Calculated properties

We ran DFT-PBEsol on a (1 0 0)-oriented surface of YFeB (#129) (t_film = 8.8 Å) and found that its net magnetic moment μ is 0.00 μB/atom.

We ran PBEsol+U on a (0 0 1)-oriented surface of LaCrF₆ (#225) (t_film = 12.6 Å) and found that its net magnetic moment μ is 0.38 μB/atom.

We ran DFT-PBEsol on a (101̄0)-oriented surface of CmCl₃ (#176) (t_film = 6.4 Å) and found that its net magnetic moment μ is 1.75 μB/atom.

When CsRbMn₂Br₆ (#187) is calculated with r²SCAN+SOC (remark: not the ground state), the net magnetic moment μ is 1.00 μB/atom.

We ran DFT (r2SCAN) on a (100) film of TaRu2Ge (about 8 Å thick (on the ordered crystal's own axes), with Fe for the outermost Ru) and found that its net magnetic moment μ is 0.51 μB/atom.

We ran DFT-PBEsol on a (1 1 0)-oriented surface of BaSrCrO₄ (#11) (t_film = 8.0 Å) and found that its net magnetic moment μ is 0.29 μB/atom.

We ran DFT (r2SCAN) on Sc₂Ta₅VRu₈ (#139) and found that its net magnetic moment μ is 0.15 μB/atom.

We ran hybrid DFT (HSE06) on FePt₅Zn₄ (#123) and found that its net magnetic moment μ is 0.40 μB/atom.

We ran HSEsol on a (0 1 0)-oriented surface of Mg₅VO₆ (#12) (t_film = 9.0 Å) (remark: doubtful) and found that its net magnetic moment μ is 0.21 μB/atom.

We ran DFT (r2SCAN) on Ru6Co8CuAg (P1) and found that its net magnetic moment μ is 0.97 μB/atom.

We ran hybrid DFT (HSE06) on a (101̄0)-oriented surface of MnCoGe (#194) (t_film = 7.0 Å) and found that its net magnetic moment μ is 1.64 μB/atom.

We ran r²SCAN+rVV10 on a (1 0 0)-oriented surface of tetragonal Sr₂CoOsO₆ (t_film = 11.0 Å) (remark: doubtful: the run may have ended in a false, metastable or unconverged electronic or spin state) and found that its net magnetic moment μ is 0.60 μB/atom.

We ran DFT (r2SCAN) on a (1 0 0)-oriented surface of La₃Cu₂Sn₂ (#71) (t_film = 8.8 Å) and found that its net magnetic moment μ is 0.16 μB/atom.

We ran DFT (r2SCAN) on a (101̄0)-oriented surface of K₂MnGeF₆ (#148) (t_film = 7.0 Å) and found that its net magnetic moment μ is 0.50 μB/atom.

Measurements on PuSb (Fm-3m) find a saturation moment per atom of 0.335 μB (magnetization along the easy [100] axis). When PuSb (plutonium monoantimonide) (#225) is calculated with DFT-PBEsol, the net magnetic moment μ is 2.51 μB/atom.

Experimentally, GdCrO4 (I41/amd) has a saturation moment per atom of 1.312 μB (powder, 4 K, SQUID magnetometry at 9 T). When gadolinium chromate(V) zircon is calculated with DFT-PBEsol, the net magnetic moment μ is 1.33 μB/atom.

When a slab cut parallel to the (001) plane of Cr₃Co (~8 Å thick ({110} of the parent cubic lattice)) is calculated with DFT (LDA) (remark: doubtful), the net magnetic moment μ is 0.43 μB/atom.

We ran DFT-PBEsol on the (001) surface of Ni8Te (I4/mmm) (7.2 Å film) and found that its net magnetic moment μ is 0.37 μB/atom.

When a slab cut parallel to the (101) plane of TiHg (thickness: approx. 14 Å) is calculated with DFT-PBEsol (remark: doubtful), the net magnetic moment μ is 0.18 μB/atom.

We ran TM on EuAgCuGe₂ (#22) and found that its net magnetic moment μ is 1.35 μB/atom.

We ran hybrid DFT (HSE06) on the (110) surface of RhNiCuZn (F-43m) (6.1 Å film) and found that its net magnetic moment μ is 0.25 μB/atom.

When a two-dimensional structure of NbFeSe₂ (#14) (2 monolayers) is calculated with DFT (r2SCAN), the net magnetic moment μ is 0.49 μB/atom.

When AlNi₆Cu (#123) is calculated with HISS, the net magnetic moment μ is 0.42 μB/atom.

We ran MGGAC on a (1 0 0)-oriented surface of ScFeC₂ (#129) (t_film = 9.9 Å) and found that its net magnetic moment μ is 0.51 μB/atom.